YFe₅Si₃ [P4/mmm]
functional: r2SCAN meta-GGA
volume: 13.7 Å³/atom

SrSbBr [P2₁/m]
functional: r²SCAN+rVV10
volume: 30.2 Å³/atom

PbAl4O7 [Pmn21]
functional: r2SCAN meta-GGA
volume: 13.5 Å³/atom

Au₂InGaO₄ [P-3m1]
functional: HSE06 hybrid DFT
volume: 13.4 Å³/atom

YTa3N6 [P21/m]
functional: r2SCAN meta-GGA
volume: 11.4 Å³/atom

Hf₃TiO₈ [I-42m]
functional: r²SCAN+rVV10
volume: 10.8 Å³/atom

MgSb₂Te₄ [R-3m]
functional: r²SCAN+rVV10
volume: 31.6 Å³/atom

NiGe [P2₁3]
functional: r2SCAN meta-GGA
volume: 12.8 Å³/atom
lab value: NiGe (Pnma): volume 13.40 Å³/atom (diffraction)